Simulation summary

Within PET-OMat-S (machine-learned potential), CoZnO2 (P3m1) (+1.5% biaxial strain in the (0001) plane) (remark: not the ground state) is found to have an atomic volume of 12.6 Å³/atom. As measured, La3Sn (Pm-3m) has a volume of 33.65 Å³/atom (diffraction). Within PET-MAD-S 1.6 (machine-learned potential), La3Sn (Pm-3m) is found to have an atomic volume of 32.3 Å³/atom. In the lab, Th2N2Te (I4/mmm) shows a volume of 21.81 Å³/atom (diffraction). Th2N2Te (#139) was studied in DFT-LDA, where its atomic volume equals 21.0 Å³/atom. Within DFT-LDA, ordered Sn0.5Ge0.5 (#186) is found to have an atomic volume of 27.2 Å³/atom. When NaFeF3 (Cmcm) is measured, the volume is 11.95 Å³/atom (300 K, diffraction). sodium iron trifluoride (NaFeF3) (#63) was studied in PBE+U, where its atomic volume equals 12.4 Å³/atom. Within GGA-PBE, IrCu3Al8 intermetallic (#21) ((001) biaxial strain, ε = +2%) is found to have an atomic volume of 15.5 Å³/atom. HfTi3O8 (C2/m) was studied in GGA-PBE, where its atomic volume equals 11.2 Å³/atom. Cr3SiP (#113) was studied in GGA-PBEsol, where its atomic volume equals 13.1 Å³/atom. Within r2SCAN meta-GGA, the zirconium titanium nitride ZrTi2N3 (#12) ((010) biaxial strain, ε = +1.2%) is found to have an atomic volume of 10.6 Å³/atom. Sn2Ge4Se3Te3 (#8) was studied in GGA-PBEsol, where its atomic volume equals 25.8 Å³/atom. Within r2SCAN meta-GGA, the barium strontium zirconium oxide Ba2SrZr3O9 (#123) is found to have an atomic volume of 14.7 Å³/atom. the sodium chromium fluoride NaCr2F7 (#15) was studied in PBE+U, where its atomic volume equals 13.0 Å³/atom. Measurements on Ta2O5 (Pmmm) find a volume of 12.73 Å³/atom (diffraction). tantalum pentoxide (Ta2O5) (#139) was studied in DFT-LDA, where its atomic volume equals 18.6 Å³/atom. Measurements on unstrained AlN (P63mc) find a volume of 10.43 Å³/atom (diffraction). layered hexagonal AlN (P63/mmc) (-1.5% biaxial strain in the (10-10) plane) was studied in SevenNet-l3i5 (machine-learned potential), where its atomic volume equals 9.7 Å³/atom. In the lab, BaSe (Fm-3m) shows a volume of 35.94 Å³/atom (diffraction). rock salt barium selenide was studied in GGA-PBEsol, where its atomic volume equals 35.1 Å³/atom. Within GGA-PBEsol, CdHgSSe (R3m) (at 2 GPa) is found to have an atomic volume of 26.0 Å³/atom.